DFT results

With r²SCAN, we obtain for a thin (110)-oriented layer of Mg2YAg (approx. thickness 7 Å, Cd instead of the outermost Mg) a calculated bandgap of 0.00 eV. Calculations on a half-Heusler TiIrAs(1 1 0) slab (4.2 Å thick film) with HSE yield a calculated bandgap of 0.52 eV. With HLE17, we obtain for the (11-20) surface of Hf4InC2Sb (space group P-6m2) (8.3 Å film) a calculated bandgap of 0.00 eV. Calculations on a Co3PtPd2(1 0 0) slab (space group C2/m) (16.4 Å thick film) with PBEsol+DMFT yield a calculated bandgap of 0.00 eV. Calculations on a PbVO3Cl(0 0 1) slab (space group Pnma) (10.7 Å thick film) with HSE yield a calculated bandgap of 3.14 eV. In the lab, bulk PbVO3Cl (Pnma) shows a band gap of 2.25 eV (powder, diffuse reflectance). With HSE, we obtain for an AgCu3Al3(11-20) slab (space group R3m) (4.1 Å thick film) a calculated bandgap of 0.00 eV. Calculations on Mg2Cd3STe4 (space group Imm2) with HSEsol yield a calculated bandgap of 1.66 eV. Calculations on Ca5MgTe4S2 (space group C2/m) with HSE yield a calculated bandgap of 2.54 eV.